Computed values

crystal; space group; system; theory; result; measured
Ag3Au2Y3; #189; under uniaxial strain of +3% in the [11-20] direction, other dimensions fixed; PBEsol; calculated E_g 0.00 eV; -
Al5NiPt2Co2; #38; under uniaxial strain of +2.4% in the [010] direction, other dimensions fixed; HSE06; calculated E_g 0.00 eV; -
Al3Ti4; #191; uniaxial [11-20] strain of +2%; PBEsol; calculated E_g 0.00 eV; -
Tl2PdIr2FeTi2; #115; -; HSE06; formation enthalpy -0.14 eV/atom; -
TaSn2LaO6; #148; -; r2SCAN; formation enthalpy -2.50 eV/atom; -
ordered Sn2NTe0.5Se0.5; #187; -; HSE06; formation enthalpy 0.45 eV/atom; -
L10 NiFe; -; uniaxial [001] strain of +2.4%; PET-OMat-S (machine-learned potential); volume per atom 11.3 Å³/atom; unstrained NiFe (P4/mmm): volume = 11.49 Å³/atom (diffraction)
ZrSn2S4Te2; #164; -; LDA; volume per atom 23.9 Å³/atom; -